Computed values

Calculations on Mg2AlTaO6 (R3) with r²SCAN yield a volume of 10 Å³ per atom.

Calculations on CdCuKSe2 (I-4m2, no. 119) with r²SCAN yield a volume of 25 Å³ per atom.

With r2SCAN+U, we obtain for F2OV (P4/nmm, no. 129) a magnetisation of 0.00 T and a lead of parallel spins over the best other order of -26 meV per magnetic atom.

Calculations on Cu7Mn2O8 (P-1, no. 2) with r²SCAN yield a density of 5.24 g/cm³ and a cohesive energy of 4.32 eV/atom.

Calculations on Fe3Sb2Ti2 (R3m, no. 160) (no spin) with r2SCAN+rVV10 yield a density of 8.23 g/cm³ and a cohesive energy of 4.56 eV/atom.

With r2SCAN+U, we obtain for Fe2LiNiO4 (P-1, no. 2) a formation energy of -1.6 eV per atom.

Calculations on Ca4InMg4Na (P4/m, no. 83) with r²SCAN yield a density of 2.19 g/cm³, an energy above competing phases of 88 meV/atom, a cohesive energy of 2.00 eV/atom and a states at Fermi level of 0.62 per eV per atom.

With r²SCAN, we obtain for Mn2NaP2 (I4/mmm, no. 139) a largest atomic moment of 3.41 μB, a magnetisation of 0.00 T, a size of the spin polarisation at Fermi level of 0.0 % and a lead of parallel spins over the best other order of -298 meV per magnetic atom.

With r2SCAN+rVV10, we obtain for CuF2O2Si (P21/m, no. 11) a shear modulus of 20 GPa and a Young's modulus of 50 GPa.

With r²SCAN, we obtain for HfSSe (P21/m, no. 11) an electronic permittivity by r2SCAN of 8.43. Experiment gives HfSSe (CdI2 type, P-3m1) an electronic permittivity of 9.8 (in the basal plane, 298 K, infrared reflectance).

Calculations on LiMnP (Imma, no. 74) with r²SCAN yield a formation energy of -0.7 eV per atom.

Calculations on Fe2O4Sr (C2/m, no. 12) with r²SCAN yield a calculated band gap of 2.7 eV.

With r2SCAN+rVV10, we obtain for Ag3AsO4 (I-42m, no. 121) a density of 6.35 g/cm³, an energy above competing phases of 51 meV/atom and a cohesive energy of 3.72 eV/atom. In the lab, Ag3AsO4 (P-43n) shows a density of 6.657 g/cm³.

Calculations on F6IrLu (R-3, no. 148) with GGA-PBE yield a density of 6.04 g/cm³, an energy above competing phases of 46 meV/atom and a cohesive energy of 4.93 eV/atom.

Calculations on ZnNiCo3O8 (Cm) with r2SCAN+U yield a net magnetic moment of 0.0 μB per atom.

With HSEsol, we obtain for AgBiTe2 (P3221, no. 154) a volume of 28 Å³ per atom. Experiment gives AgBiTe2 (P-3m1) a volume of 29.89 Å³/atom (diffraction).